Co₃Ni₂Rh (space group #123) | PBEsol+SOC | electronic DOS in a window of about ±0.2 eV centered on the Fermi energy: 1.371 states/eV per atom | maximum site-projected spin moment: 1.727 Bohr magnetons | highest atom-resolved orbital moment mL in absolute value: 0.096 Bohr magnetons
dinickel boride (space group #194), lattice parameters set to Pt₂B values | r2SCAN | avg. NN distance rNN: 2.080 angstrom | average nearest-neighbor distance at the 3-coordinate Ni site: 2.080 angstrom
wurtzite indium monophosphide, under uniaxial strain of -2.4% in the [112̄0] direction | MACE-MPA-0 (machine-learned potential) | average volume per atom: 26.4 Å³ per atom; vs lab value: unstrained InP (F-43m): volume 25.27 Å³/atom (diffraction)
NaSbTe₂ (space group #160) | PBEsol | c13: 18.75 GPa | c33: 52.71 GPa | c44: 10.24 GPa | isotropic Poisson ratio (VRH): 0.306 | vL (polycrystal): 3.078 km/s | polycrystalline transverse sound velocity: 1.628 km/s
AlCd₂AgS₄ (space group #121) | DD-RSH-CAM | theoretical band gap: 3.07 eV
Pb₂KRbSb₂ (space group #99) | LDA | theoretical band gap: 0.00 eV
Zn₄CdS₃Te₂ (space group #160) | PET-OMAD-S (machine-learned potential) | c44: 16.28 GPa | isotropic Poisson ratio (VRH): 0.336 | vL (polycrystal): 4.146 km/s | polycrystalline transverse sound velocity: 2.062 km/s | Debye temperature derived from elastic moduli: 239.8 K
FeLu₃Sb (space group #221) | PBEsol | average volume per atom: 23.9 Å³ per atom
Ga₄CdSb₄Se (space group #160) | r2SCAN | CBM effective mass: 0.03 m₀
AlAsS4 (space group I-4) | DD-RSH-CAM | theoretical band gap: 3.49 eV
lithium niobite (LiNbO₂), -1% equibiaxial strain in (101̄0) | HSE06 | theoretical band gap: 2.35 eV
Rh₃Ti₂Mg (space group #123) | r2SCAN+rVV10 | E_f: -0.82 eV atom⁻¹
TiNbHf₂N₂ (space group #38) | PET-MAD-S 1.6 (machine-learned potential) (remark: without LO-TO splitting) | highest Γ-point phonon frequency: 597 1/cm
Sn₈PtZn₃ (space group #221) | HSE06 | average volume per atom: 24.5 Å³ per atom
Sn₂GeSi₂ (space group #166) | r2SCAN | a: 4.182 angstrom | cell parameter along the c axis: 51.92 angstrom | ρ: 4.640 g/cc | avg. NN distance rNN: 2.499 angstrom
InCu₅ (space group #155) | PET-MAD-S 1.6 (machine-learned potential) | average volume per atom: 13.0 Å³ per atom
RuInNaH₆ (space group #149) | DD-PBE0 | theoretical minimum direct energy gap: 3.841 eV
AgPtZrMg (space group #216) | EAM (force field) | Voigt–Reuss–Hill shear modulus: 34.74 GPa | Hill-averaged Young's modulus: 96.53 GPa | c11: 160.7 GPa | c12: 138.2 GPa | c44: 70.46 GPa | isotropic Poisson ratio (VRH): 0.390
LaTlTe₂ (space group #160) | r2SCAN (remark: without LO-TO splitting) | highest Γ-point phonon frequency: 133 1/cm
aluminium monotelluride (space group #166) | PET-OMat-S+D3(BJ) (machine-learned potential) | average volume per atom: 30.5 Å³ per atom
VGeSb (space group I4mm), on the lattice of VGeAs | HSE06 | electronic DOS in a window of about ±0.2 eV centered on the Fermi energy: 0.126 states/eV per atom
Ga₃Al₂Sb₂As₃ (space group #8) | BLYP | theoretical band gap: 0.53 eV
SnOsMn₂ (space group #216), lattice parameters set to Mn₂FeSn values | HSE06 | net spin moment: 2.03 μB per atom
Sn₄SrSe₅ (space group #71) | HISS | CBM effective mass: 0.16 m₀